Calculated properties

Task: estimate the DFT-LDA result for wurtzite CdS (P63mc).
Answer: enthalpy of formation -0.68 eV per atom
When it is measured, the formation enthalpy is -162 kJ/mol, or -0.84 eV/atom (α (hexagonal), 298 K).

Q: What does PET-OMat-S (machine-learned potential) give for Ba-I (at 4.5 GPa)?
A: The volume per atom is 46.2 Å^3/atom.
When Ba (Im-3m) at ambient pressure is measured, the volume is 62.50 Å³/atom (5 K, diffraction).

Task: estimate the DFT (PBEsol) result for Be₃HgTe₄ (beryllium mercury telluride) (P4̄3m).
Answer: transverse wave speed c_T in a polycrystalline solid 2.148 km/s and elastic-constant Debye temperature T_D 243.8 K

Q: What does vdW-DF-cx give for AuIn2Sn (P-6m2) (remark: doubtful)?
A: The Fermi velocity averaged over the Fermi surface is 10.35 10⁵ m/s.

Task: estimate the HSE06@PBE result for vacancy-ordered double perovskite Cs₂ZrCl₆.
Answer: calculated direct gap E_g,dir 5.374 eV
Experimentally, Cs2ZrCl6 (Fm-3m) has an optical gap of 4.77 eV (nanostructure, UV-visible absorption onset).

Q: What does PBE+D2 give for zinc blende BP?
A: The volume per atom is 11.5 Å^3/atom.
In experiments on it, the volume is 11.77 Å³/atom (diffraction).

Task: estimate the DFT (PBEsol) result for beta-Sn (at 6 GPa).
Answer: ab-plane electron-phonon resistivity at 300 K 5.793 uOhm cm, c-axis electron-phonon resistivity at 300 K 8.710 uOhm cm, λ_ep 0.568 and average distance an electron travels between collisions at 300 K 13.48 nm
In experiments on Sn (I41/amd) at ambient pressure, the electron–phonon coupling constant is 0.6 (by McMillan's formula, inverted McMillan formula from Tc and the Debye temperature). In experiments on Sn (tetragonal, I41/amd) at ambient pressure, the resistivity is 13.3 μΩ cm (along c, 298 K). In experiments on Sn (β, I41/amd) at ambient pressure, the resistivity is 9.9 μΩ cm (single crystal, in the basal plane, 298 K).

Q: What does r2SCAN meta-GGA give for TiAgAl₂ intermetallic (P4/mmm)?
A: The density of states N(E) averaged over approximately E_F ± 0.2 eV is 0.490 states/eV per atom and the Fermi velocity averaged over the Fermi surface is 4.263 10⁵ m/s.

Task: estimate the DFT (PBEsol) result for fluorite-type CoSi₂ (at 2 GPa).
Answer: room-temperature resistivity 8.8 uOhm cm
When CoSi2 (Fm-3m) at ambient pressure is measured, the resistivity is 15 μΩ cm (single crystal, 298 K, high residual resistivity from defects).

Task: estimate the DFT (PBE) result for CaF2 (Fm-3m) (at 16 GPa).
Answer: G_VRH 50.14 GPa, VRH Young's modulus 134.9 GPa, elastic constant C11 233.1 GPa, elastic constant C12 101.7 GPa and elastic constant C44 41.79 GPa
Experiment gives CaF2 (Fm-3m) at ambient pressure a Young's modulus of 110 GPa and a C12 of 44.01 GPa (single crystal). Experiment gives CaF2 (cubic, Fm-3m) at ambient pressure a C11 of 164.4 GPa (single crystal, 298 K). Experiment gives CaF2 (fluorite, Fm-3m) at ambient pressure a shear modulus of 42.74 GPa (298 K, Hill average of single-crystal constants, pulse ultrasonic) and a C44 of 33.9 GPa (single crystal, 298 K).

Q: What does DFT (PBE) give for rock salt TaC (Fm3̄m) (at 8 GPa)?
A: The density of states N(E) averaged over approximately E_F ± 0.2 eV is 0.307 states/eV per atom and the Fermi velocity averaged over the Fermi surface is 9.856 10⁵ m/s.

Task: estimate the GW (G₀W₀@PBE) result for zinc-blende GaP (F-43m).
Answer: calculated direct gap E_g,dir 2.751 eV
As measured, GaP (F-43m) has a smallest direct gap of 2.78 eV (E0 end point of the alloy series).

Task: estimate the DFT (PBEsol) result for ordered W₀.₅Mo₀.₅Si₂ (Cmmm).
Answer: calculated bandgap 0.00 eV

Task: estimate the PET-OMat-S+D3(BJ) (machine-learned potential) result for Cu₂InScO₄ (copper indium scandium oxide) (R3̄m).
Answer: volume per atom 13.3 Å^3/atom

Q: What does DFT (PBEsol) give for cubic TiC (-0.5% uniaxial strain along [111])?
A: The lattice constant a is 4.290 Å, the density ρ is 5.039 g/cc, the average nearest-neighbour interatomic distance is 2.145 Å, the shortest bond length from C to its first coordination sphere is 2.145 Å, the largest C–ligand distance in the first coordination shell is 2.145 Å and the average strain perpendicular to the loading direction is 0.124 %.
When unstrained TiC (NaCl type, Fm-3m) is measured, a = 4.319 Å. When unstrained TiC (cubic fcc, Fm-3m) is measured, the density is 4.91 g/cm³.

Q: What does DFT (PBEsol) give for L10 AuCu (P4/mmm) (remark: without LO-TO splitting)?
A: The highest-frequency Γ mode without LO–TO splitting is 204 cm-1.